Calculated properties

Within PBE, LuMnNi4In2 in R-3m is found to have a lattice constant a of 4.402 Å, a lattice parameter c of 21.85 Å, a calculated density of 9.434 g cm⁻³, a mean NN distance of 2.606 Å, a minimum first-shell distance around Ni of 2.541 Å and a maximum first-shell Ni–neighbour separation r_max of 3.068 Å.
monoclinic PdPt3Si4 in Pm, #6 (ε_[100] = -1.5%, uniaxial) was studied in PBEsol, where its lattice constant a equals 5.475 Å, its lattice constant b equals 3.605 Å, its lattice parameter c equals 5.969 Å, its calculated density equals 11.33 g cm⁻³, its mean NN distance equals 2.416 Å and its minimum first-shell distance around Pt equals 2.409 Å.
Within PBE, Sc5AlN6 in C2/m is found to have a lattice constant a of 9.924 Å, a lattice constant b of 4.469 Å, a lattice parameter c of 6.280 Å, a calculated density of 4.219 g cm⁻³, a mean NN distance of 2.187 Å and a lattice angle β of the conventional cell of 108.4 deg.
A sheet of W3S4Se2 was studied in PBEsol, where its lattice constant a equals 3.188 Å, its lattice constant b equals 16.55 Å, its mean NN distance equals 2.425 Å, its height difference Δz between the highest and lowest atoms equals 3.304 Å, its minimum first-shell distance around W equals 2.390 Å and its maximum first-shell W–neighbour separation r_max equals 2.526 Å.
hexagonal Al2CuAg in P-6m2, #187 was studied in PBEsol, where its lattice constant a equals 2.850 Å, its lattice parameter c equals 8.389 Å, its calculated density equals 6.344 g cm⁻³, its mean NN distance equals 2.610 Å, its minimum first-shell distance around Ag equals 2.782 Å and its maximum first-shell Ag–neighbour separation r_max equals 2.850 Å.
Zn5SSe2Te2 in R3m (-1.2% uniaxial strain along [11-20]) was studied in PBE, where its lattice constant a equals 4.150 Å, its lattice parameter c equals 50.87 Å, its calculated density equals 5.111 g cm⁻³, its mean NN distance equals 2.479 Å, its minimum first-shell distance around Te equals 2.598 Å and its maximum first-shell Te–neighbour separation r_max equals 2.667 Å.
monoclinic Sn2Ni3Sb2 in C2/m, #12 (-1% biaxial strain parallel to (100)) was studied in PBEsol, where its lattice constant a equals 12.18 Å, its lattice constant b equals 3.978 Å, its lattice parameter c equals 5.256 Å, its calculated density equals 8.852 g cm⁻³, its mean NN distance equals 2.562 Å and its minimum first-shell distance around Sb equals 2.588 Å.
Within PBEsol, tetragonal ordered In0.25Ga0.25Al0.5N in P-42m, #111 (ε_[001] = +1.6%, uniaxial) is found to have a lattice constant a of 4.536 Å, a lattice parameter c of 4.619 Å, a calculated density of 5.146 g cm⁻³, a mean NN distance of 1.947 Å, a minimum first-shell distance around Al of 1.915 Å and a maximum first-shell Al–neighbour separation r_max of 1.915 Å.
Within PBE, rhombohedral BiRbO2 in R-3m, #166 is found to have a lattice constant a of 3.661 Å, a lattice parameter c of 19.78 Å, a calculated density of 7.083 g cm⁻³ and a mean NN distance of 2.581 Å.
In2AlAsSb2 in Imm2 (-1.5% biaxial strain in the (001) plane) was studied in PBE, where its lattice constant a equals 4.404 Å, its lattice constant b equals 4.444 Å, its lattice parameter c equals 19.24 Å, its calculated density equals 5.071 g cm⁻³, its mean NN distance equals 2.691 Å and its minimum first-shell distance around As equals 2.560 Å.
Within PBE+D3(BJ), NbReS2Se2 in R3m (+2% biaxial strain in the (0001) plane) is found to have a lattice constant a of 3.385 Å, a lattice parameter c of 34.88 Å, a calculated density of 7.215 g cm⁻³, a mean NN distance of 2.480 Å, a minimum first-shell distance around S of 2.407 Å and a maximum first-shell S–neighbour separation r_max of 2.469 Å.
Within rev-vdW-DF2, alpha-germanium monosulfide (+3.6% biaxial strain parallel to (100)) is found to have a lattice constant a of 10.41 Å, a lattice constant b of 3.820 Å, a lattice parameter c of 4.433 Å, a calculated density of 3.945 g cm⁻³, a mean NN distance of 2.449 Å and a minimum first-shell distance around S of 2.449 Å. As measured, GeS (Pnma) has a = 10.47, b = 3.64, c = 4.3 Å (295 K, on the paper's own axes). As measured, unstrained GeS (orthorhombic, Pnma) has a density of 4.24 g/cm³.
WS2 in P63/mmc was studied in PBE+D3(BJ), where its lattice constant a equals 3.154 Å, its lattice parameter c equals 12.13 Å, its calculated density equals 7.882 g cm⁻³, its mean NN distance equals 2.407 Å and its shortest W–X distance (X any atom) equals 2.407 Å. As measured, it has a = 3.153, c = 12.323 Å (diffraction) and a density of 7.5 g/cm³ (hexagonal, 298 K).
orthorhombic WZrC2 in Pmm2, #25 (ε_[001] = -2%, uniaxial) was studied in r2SCAN, where its lattice constant a equals 2.878 Å, its lattice constant b equals 3.091 Å, its lattice parameter c equals 5.285 Å, its calculated density equals 10.56 g cm⁻³, its mean NN distance equals 2.218 Å and its minimum first-shell distance around Zr equals 2.331 Å.
Within PBE, ZnS in P3m1 is found to have a lattice constant a of 3.850 Å, a lattice parameter c of 31.46 Å, a calculated density of 4.005 g cm⁻³, a mean NN distance of 2.358 Å and a shortest Zn–X distance (X any atom) of 2.358 Å. As measured, ZnS (α, P63mc) has a density of 4.087 g/cm³.
Within PBEsol, monoclinic NbTaN in Cm, #8 (+1.5% biaxial strain parallel to (001)) is found to have a lattice constant a of 5.339 Å, a lattice constant b of 9.249 Å, a lattice parameter c of 4.868 Å, a calculated density of 11.93 g cm⁻³, a mean NN distance of 2.150 Å and a minimum first-shell distance around Nb of 2.156 Å.